DFT-PBEsol run on tetragonal mercury zinc tin sulfide (HgZnSnS4) in #82 finished: V/N = 23.7 Å³ per atom
LDA+U run on sulvanite-type Cu3TaSe4, +1.6% uniaxial strain along [111] finished: V/N = 21.4 Å³ per atom
DFT-PBE run on ZrSiC2 in P3m1 finished: V/N = 13.5 Å³ per atom
SevenNet-0 (machine-learned potential) run on tetragonal barium zirconium niobium oxide (Ba2ZrNbO6) in #123 finished: V/N = 14.9 Å³ per atom
DFT-r2SCAN run on MoPtNiAl3 in Amm2, -1.2% uniaxial strain along [100] finished: V/N = 13.8 Å³ per atom
DFT-PBE run on orthorhombic Sr4In2PN in #38 finished: V/N = 30.5 Å³ per atom
DFT-PBEsol run on orthorhombic PtSi in Pnma, +1.5% uniaxial strain along [100] finished: V/N = 15.0 Å³ per atom; vs experimental value: unstrained PtSi (Pnma): volume = 14.79 Å³/atom (diffraction)
SevenNet-l3i5 (machine-learned potential) run on tetragonal Ga2PSb in #115 finished: V/N = 24.9 Å³ per atom
r²SCAN+rVV10 run on tetragonal lead mercury telluride (PbHgTe2) in #123 finished: V/N = 31.1 Å³ per atom
DFT-r2SCAN run on monoclinic Ag5In4Sn intermetallic in #8 finished: V/N = 21.6 Å³ per atom
MEAM (force field) run on hexagonal Cu5Co3 intermetallic in #187, at 4 GPa finished: V/N = 12.6 Å³ per atom
PET-OMAD-S+D3(BJ) (machine-learned potential) run on 18H-SiC finished: V/N = 10.2 Å³ per atom; vs experimental value: SiC (R3m): volume = 10.33 Å³/atom (diffraction)
DFT-PBEsol run on In3Al3N4As2 in P3m1, -1.5% biaxial strain in the (0001) plane finished: V/N = 16.4 Å³ per atom
PET-OMAD-S (machine-learned potential) run on Nb3Pb in Pm-3m finished: V/N = 18.7 Å³ per atom; vs experimental value: Nb3Pb (Pm-3n): volume = 18.96 Å³/atom (diffraction)
LAK run on Au in Fm-3m finished: V/N = 19.3 Å³ per atom; vs experimental value: volume = 16.88 Å³/atom (293 K, diffraction)
DFT-PBE run on Cd2SSe in Cm, Cm order with 50% unlike pairs finished: V/N = 27.9 Å³ per atom
GFN1-xTB (tight binding) run on alpha-Sn finished: V/N = 34.4 Å³ per atom; vs experimental value: volume = 34.19 Å³/atom (diffraction)
optB88-vdW run on elpasolite Cs2LiYCl6 in #225, +2% uniaxial strain along [110] finished: V/N = 28.8 Å³ per atom; vs experimental value: unstrained Cs2LiYCl6 (Fm-3m): volume = 28.82 Å³/atom (diffraction)
DFT-r2SCAN run on monoclinic Au5Cu3Sn8 intermetallic in #12, -1.5% biaxial strain in the (001) plane finished: V/N = 21.0 Å³ per atom
DFT-PBEsol run on SrPbZr2O6 in P4/mmm finished: V/N = 14.1 Å³ per atom
GFN1-xTB (tight binding) run on WC-type VN finished: V/N = 7.8 Å³ per atom; vs experimental value: VN (Fm-3m): volume = 8.82 Å³/atom (293 K, diffraction)
DFT-PBEsol run on orthorhombic barium titanium tin oxide (Ba3Ti2SnO9) in #35 finished: V/N = 13.2 Å³ per atom
DFT-PBE run on B3N2P in Imm2 finished: V/N = 7.8 Å³ per atom
MACE-MPA-0 (machine-learned potential) run on Mn2GaAl2Ge in P4mm finished: V/N = 14.9 Å³ per atom